DFT results

1. ZnBe3Te4 (P3m1, no. 156): r²SCAN+rVV10, harmonic softest optical mode frequency at the Γ point (r2SCAN, negative for an unstable mode) 19 1/cm, r2SCAN maximum zone-center phonon frequency without the nonanalytic correction 499 1/cm, lowest cell-doubling phonon frequency (r2SCAN, negative if imaginary) 9 1/cm, frequency of the leading phonon instability in r²SCAN (negative, 0 if no mode is unstable) 0 1/cm, max. phonon freq. (r2SCAN) 506 1/cm, mode-averaged phonon frequency ω_avg from the r2SCAN meta-GGA 239 1/cm
2. BeCN2 (I-4m2): HSE06 computed bandgap energy 5.01 eV
3. LiAg2SbS4 (Pmn21, no. 31): r²SCAN+rVV10 computed bandgap energy 0.96 eV
4. TbCoGe2 (Cmcm, no. 63), (001)-oriented surface, spin-restricted: r²SCAN E_surf 1.24 J/m²
5. ScGaO3 (Pna21, no. 33): r²SCAN crystallographic density Dx 4.78 g/cm³, energy above the convex hull of competing phases 21 meV/atom, cohesive energy 6.03 eV atom⁻¹
6. La2Au3Al (Pmm2, no. 25): r²SCAN crystallographic density Dx 10.26 g/cm³, energy above the convex hull of competing phases 8 meV/atom, cohesive energy 4.49 eV atom⁻¹, electronic DOS g(EF) 0.64 per eV per atom
7. K7AsTeS (P63mc), (10-10) surface: r²SCAN r2SCAN E_ads(NH3, molecular) -0.57 eV
8. SmNbO4 (C2/c): r²SCAN bulk modulus 140 GPa
9. Li5V4O12F (P21/c): r²SCAN+rVV10 magnetic moment 0.00 μB per atom
10. Sc4V6C9 (Pm), no spin: r²SCAN average volume per atom 10.6 Å^3/atom
11. Al35P36H3 (P3m1): r²SCAN bulk modulus 85 GPa
12. silver aluminum telluride (AgAlTe2) (Ibam, no. 72), spin-restricted: r²SCAN+rVV10 average volume per atom 29.1 Å^3/atom [experiment: AgAlTe2 (I-42d): volume 29.31 Å³/atom (diffraction)]
13. Si5O4N4 (Pmc21, no. 26), He_i: GGA-PBEsol single-atom helium binding energy in the host -0.26 eV, partial atomic volume of a single added He atom 1.8 Å3, total magnetic moment of the cell with one extra He atom relative to the pristine cell 0.00 μ_B
14. MoPt2-type VPt2 (Immm, no. 71), (031)-oriented surface: RPBE ΔE_C (RPBE) 2.05 eV
15. Mn2CoAs3 (P-3m1): r²SCAN crystallographic density Dx 6.75 g/cm³, energy above the convex hull of competing phases 5 meV/atom, cohesive energy 3.67 eV atom⁻¹, electronic DOS g(EF) 0.33 per eV per atom
16. Nb3Co3CuInSn2 (Imm2, no. 44): r²SCAN formation enthalpy -0.14 eV atom⁻¹
17. SrV11As8O35 (P4, no. 75): r²SCAN+U modulus of rigidity 19 GPa, tensile modulus 46 GPa
18. BaPb3O4 (P-62c, no. 190): r²SCAN, over all directions conduction-band effective mass 0.40 m_0
19. Co4SiSb2 (P63/mmc, no. 194), (10-10)-oriented surface: r²SCAN WF 4.90 eV
20. Ga2(CN2)3 (R-3c, no. 167), (10-10)-oriented surface: r²SCAN E_surf 0.48 J/m²
21. Mg2SnSiP4 (I-4, no. 82), (102)-oriented surface: r²SCAN+rVV10 E_surf 0.98 J/m²
22. Cd3AsCl3 (Pnma, no. 62): r²SCAN+rVV10 magnetic moment 0.00 μB per atom
23. ScAl13As14 (R3), (12-38) surface: r²SCAN r2SCAN E_ads(H2, molecular) -0.24 eV
24. CaY2O4 (Cmcm, no. 63): GGA-PBEsol modulus of rigidity 50 GPa, tensile modulus 133 GPa